Computed values

crystal & symmetry & system & functional & remark & result & measured \\
\hline
monoclinic NiMnO(PO$_4$) & C2/c & - & HSE06 hybrid DFT & - & calculated minimum vertical gap between the valence and conduction bands 2.39 eV; density 4.35 g/cm3 & - \\
rhombohedral potassium praseodymium telluride KPrTe$_2$ & R-3m & - & DFT (PBE) & - & cell volume per atom 39 Å³/atom & volume 37.21 Å³/atom (diffraction) \\
matlockite-type CaHCl & - & - & r2SCAN+rVV10 & - & formation enthalpy -1.8 eV per atom & formation enthalpy -504.2 kJ/mol, or -1.742 eV per atom (at 298 K) \\
TlAsO3 & P-421c & no spin & r2SCAN+rVV10 & - & formation enthalpy -1.2 eV per atom & - \\
Mn2GeS4 & Pnma & - & HSE06 hybrid DFT & - & calculated band-gap energy 2.1 eV & - \\
Fe2As & P4/nmm & - & r2SCAN meta-GGA & - & cell volume per atom 14 Å³/atom & volume 13.10 Å³/atom (diffraction) \\
cubic SrVO$_3$ & - & u: 12.0, j: 1.28, double counting: following, kelvin: 1200 & PBEsol+DMFT at 1200 K with U = 12 eV and J = 1.28 eV & - & spectral weight on magnetic ions normalised to the total at the poorer edge of the DMFT energy gap, assigned 0 if there is no gap or a broad band sets it 0.0 % & - \\
Cs2PdCl4 & P4/mmm & - & HSEsol & - & magnetization M 0.0 μ_B/atom & - \\
monoclinic cesium nickel oxide Cs$_2$NiO$_3$ & C2/c & - & r2SCAN+U & - & cell volume per atom 19 Å³/atom & - \\
Ba2PtH2 & I4/mmm & - & r2SCAN meta-GGA & - & cell volume per atom 23 Å³/atom & - \\
orthorhombic Cs$_2$AsF$_5$ & Cmcm & - & HSE06 hybrid DFT & - & calculated band-gap energy 6.5 eV & - \\
trigonal CaAlGeH & P3m1 & gap: HSE06, wavelength: 589, thickness: 500 & r2SCAN+rVV10 with independent particles and HSE06's gap, where absorption reaches 1 per μm & by direct transitions alone, 0.78 eV above the indirect gap & threshold energy hν for an absorption coefficient of 1 per micron 1.78 eV & - \\
rhombohedral radium praseodymium oxide Ra$_3$Pr$_2$O$_6$ & R3 & - & HSE06 hybrid DFT & 4f levels left out & calculated minimum vertical gap between the valence and conduction bands 3.89 eV & - \\
cubic rubidium palladium chromium fluoride RbPdCrF$_6$ & F-43m & element: Cr & r2SCAN+U+V (U and V by linear response) & - & largest atomic magnetic moment from r²SCAN+U+V 2.48 μB & - \\
tetragonal vanadium chromium hydride VCrH & P4/nmm & - & DFT (PBE) & - & G-modulus 75 GPa; Young's modulus (Y) 201 GPa & - \\
ReNF & Pna21 & no spin & r2SCAN meta-GGA & - & formation enthalpy -0.6 eV per atom & - \\
RuNaB2O6 & P2_1 & - & r2SCAN meta-GGA & - & energy by which FM order is favored over the best competing order -248 meV per magnetic atom & - \\
rhombohedral LuOCl & R-3m & - & r2SCAN+rVV10 & - & density 6.86 g/cm3; decomposition energy ΔE$_d$ (compound minus competing phases) -110 meV atom⁻¹; cohesive energy 6.33 eV per atom & - \\
rhombohedral intermetallic Sr$_3$Bi$_2$ & R-3c & - & r2SCAN+rVV10 & - & formation enthalpy -1.0 eV per atom & - \\
trigonal sodium gold arsenide Na$_2$AuAs & P3$_1$21 & - & HSE06 hybrid DFT & - & calculated band-gap energy 1.6 eV & - \\
rhombohedral barium calcium titanium oxide Ba$_3$Ca$_2$Ti$_2$O$_9$ & R-3m & - & r2SCAN meta-GGA & - & density 5.20 g/cm3; decomposition energy ΔE$_d$ (compound minus competing phases) 67 meV atom⁻¹; cohesive energy 6.07 eV per atom & - \\
orthorhombic calcium manganese bromide CaMn$_2$Br$_6$ & Pnnm & - & r2SCAN+U+rVV10 & - & cell volume per atom 28 Å³/atom & - \\
rhombohedral bismuth tin sulfide BiSnS$_2$ & R-3m & - & r2SCAN meta-GGA & - & magnetization M 0.0 μ_B/atom & - \\
orthorhombic titanium chromium silicide TiCr$_2$Si$_6$ & C222 & - & DFT (PBE) & - & cell volume per atom 13 Å³/atom & - \\